Computed values

Fe2SSe (P4mm)
functional: rev-vdW-DF2
mean atomic volume: 17 Å³/atom

ordered Zr0.5Ti0.5O2 (P2_1, monoclinic), (001) slab, t_film = 5.1 Å
functional: PBEsol
surface energy σ: 2.3 J m-2

O4 Pb3 Sn1 (I4mm, tetragonal)
functional: r²SCAN+rVV10
mean atomic volume: 19 Å³/atom

FeB-type YNi, (010) slab, t_film = 8.1 Å
functional: PBE
surface energy σ: 1.5 J m-2

CuAu-ordered GaSb0.5As0.5 (P-4m2, tetragonal), Al_Ga center, 1 out of 16
functional: MACE-MPA-0 (machine-learned potential)
substitutional energy: -0.1 eV

Li4I3Cl (Pm-3m)
functional: PBE
elastic Debye temperature θ_D: 213.9 K

NiAsSe (P213), (001) surface, 5.9 Å film
functional: SevenNet-l3i5 (machine-learned potential)
surface energy σ: 0.4 J m-2

ordered W0.5Mo0.5SSe (P-6m2, hexagonal), Re_Mo center, 1 out of 4
functional: LAK
remark: doubtful: it includes the strain energy of another functional's geometry
substitutional energy: 1.8 eV

C14 HfAl2 (P63/mmc)
functional: PBEsol
lattice parameter a: 5.209 Å
unit-cell parameter c: 8.641 Å
theoretical density: 7.604 g/cm3
mean nearest-neighbour (NN) spacing: 2.732 Å
minimum interatomic distance: 2.541 Å
experiment: a = 5.23, c = 8.651 Å (Zn2Mg type), density 7.532 g/cm³ (X-ray)

hcp Co
functional: AM05
N(E) within ~0.2 eV of E_F: 0.910 states/eV per atom
spin polarization ratio near the Fermi energy: -65.22 %
largest atomic spin magnetic moment: 1.632 Bohr magnetons
experiment: ordered moment 1.71 μB (powder, for Co)

wurtzite AlAs (P63mc), (10-10) surface, 17.4 Å film
functional: PBE
electron affinity: 3.6 eV
experiment: AlAs (F-43m): electron affinity 3.5 eV (approximate value)

Pd5InAs (P4/mmm)
functional: PBE
lattice parameter a: 4.051 Å
unit-cell parameter c: 7.083 Å
experiment: a = 3.987, c = 6.985 Å (powder XRD)

Cu1 K1 Na4 Sb2 (R-3m, rhombohedral)
functional: PBEsol
formation enthalpy: -0.3 eV per atom

Al1 Mg1 O8 Sc3 Zn1 (R3m, rhombohedral)
functional: PBE
remark: doubtful: it includes the strain energy of another functional's geometry
MgZnAl4O8–MgZnSc4O8 mixing energy (F-43m endmembers as reference): 35.54 meV atom⁻¹

Te6O11Br2 (Cmcm), neutral O interstitial, 38-atom cell, from the pure elements
functional: PBE+D4
remark: doubtful: it includes the strain energy of another functional's geometry
formation energy E_f: 2.0 eV

Ga1 In1 O6 Zn3 (R3m, rhombohedral), Sn_In center, 1 out of 4
functional: PBEsol
remark: doubtful
substitutional energy: 0.3 eV

ordered BiSeI0.25Br0.75 (Pm, monoclinic)
functional: r2SCAN
average nearest-neighbor distance around I (CN = 2): 3.230 Å
average nearest-neighbor distance around Br (CN = 2): 3.055 Å

C1 Ga2 S1 (R3m, rhombohedral)
functional: revPBE+D3(BJ)
remark: doubtful: it includes the strain energy of another functional's geometry
formation enthalpy: -0.1 eV per atom

Li4 Mn3 Nb3 O16 Te2 (Cm, monoclinic), neutral V_Li center (site 1 of 4), simulation box of 28 atoms
functional: r²SCAN+rVV10
remark: not the ground state
theoretical widest band gap in the vicinity of the Fermi level: 0.785 eV
theoretical energy separation between the highest filled and lowest empty states: 0.785 eV

ordered CsMgBr1.5I1.5 (Pm, monoclinic)
functional: RPBE+D3
theoretical widest band gap in the vicinity of the Fermi level: 3.878 eV
theoretical energy separation between the highest filled and lowest empty states: 3.878 eV

ferroelectric orthorhombic HfO2, (100) slab, t_film = 7.8 Å
functional: PBEsol
VBM depth below vacuum: 7.2 eV

Hf5 N6 Zr1 (P2/m, monoclinic), C_N center (site 1 of 4), 8.33% C doping
functional: r2SCAN
lattice parameter a: 5.564 Å
unit-cell parameter b: 3.205 Å
unit-cell parameter c: 7.848 Å
⟨d_NN⟩ (dopant site, 6-fold coordination): 2.247 Å
volumetric strain based on volume per atom: 0.692 %

In1 S1 (R3m, rhombohedral), 2D sheet, thickness 1 layer
functional: HSE06@PBE
theoretical band gap E_g: 2.7 eV
experiment: bulk In1 S1 (orthorhombic, Pnnm): band gap 2.11 eV (single crystal, 10 K, optical absorption)

KMnS2 (C2/c)
functional: SevenNet-0 (machine-learned potential)
softest optical mode frequency at q = 0 (negative if unstable): 32.11 cm⁻¹

ordered HfS0.5SeTe0.5 (P3m1, trigonal), I_Se center (site 2 of 2), 12.5% I doping
functional: r²SCAN+D3(BJ)
remark: doubtful
N(E) within ~0.4 eV of E_F: 0.200 states/eV per atom

As1 Fe1 S1 (P2_1/c, monoclinic), (001) slab, t_film = 10.5 Å
functional: PW91
remark: doubtful: it includes the strain energy of another functional's geometry
surface energy σ: 1.3 J m-2

PbGeSSe (Pmn21)
functional: HSE06
remark: doubtful: the step to a band edge, which was taken from another method's bands, may not hold here
theoretical band gap E_g: 0.7 eV

ordered Ga0.5Al0.5P0.25As0.75 (P3m1, trigonal), Te_As center (next to 3 Al and 1 Ga), 8.33% Te doping
functional: PBE
lattice parameter a: 4.043 Å
unit-cell parameter c: 13.26 Å
⟨d_NN⟩ (dopant site, 4-fold coordination): 2.719 Å
volumetric strain based on volume per atom: 2.399 %

W, film, in (001) orientation,, thickness: approx. 14 Å
functional: PBE
vacuum work function: 3.6 eV

Al4 Ir2 Ni1 Ru1 (Pmmm, orthorhombic)
functional: r2SCAN
elastic Debye temperature θ_D: 495.7 K

ordered In0.5Ga0.5S0.5Te0.5 (Pmn2_1, orthorhombic)
functional: PBEsol
formation enthalpy: -0.4 eV per atom

ordered Hf0.25Zr0.75SiSe (I4mm, tetragonal)
functional: PET-OMAD-S+D3(BJ) (machine-learned potential)
G_VRH: 83.84 GPa
E_Hill: 205.3 GPa
maximum zone-centre phonon frequency ω_max of the modelled cell: 380.7 cm⁻¹
ZrSiSe–HfSiSe mixing energy (P4/nmm endmembers as reference): 0.123 meV atom⁻¹
Voigt-Reuss-Hill Poisson ratio ν_VRH: 0.225
v_L (polycrystal): 5.770 km/s